Calculated properties

Calculations on HfPtS4 in P2/m (+1.6% uniaxial strain along [001], other dimensions held) with PBE+D3(BJ) yield a mean NN distance of 2.449 Å, a shortest bond length from Pt to its first coordination sphere of 2.420 Å and a first-shell Pt bond distance (max.) of 2.445 Å.
Calculations on Cu3Au-type MnNi3 (-0.75% (001) biaxial strain) with SevenNet-l3i5 (machine-learned potential) yield a volume per atom of 11.2 Å3/atom. When unstrained MnNi3 (Pm-3m) is measured, the volume is 11.60 Å³/atom (diffraction).
With PBEsol, we obtain for M'-yttrium orthotantalate (+1.2% (001) biaxial strain) a CBM effective mass of 1.66 m_e.
With LDA, we obtain for MnCoNi4Al4 in P4mm (+3% biaxial strain in the (001) plane) a DOS within ~0.2 eV of E_F of 0.554 states/eV per atom, a spin polarisation near the Fermi level of -0.39 % and a maximum site-projected spin moment of 3.132 Bohr magnetons.
Calculations on a sheet of CuInS2 with PBE yield a mean in-plane stiffness (2D Young's modulus) of 25.39 N/m.
Calculations on HfSi3O8 in C222 with HSE06 yield a calculated minimum direct band gap of 6.757 eV.
With r²SCAN, we obtain for ordered Hg0.5Cd0.5Se0.5Te0.5 in #6 a volume per atom of 32.3 Å3/atom.
Calculations on RbCrF4 in P4/mbm with r²SCAN yield a net magnetization of 0.00 μB per atom.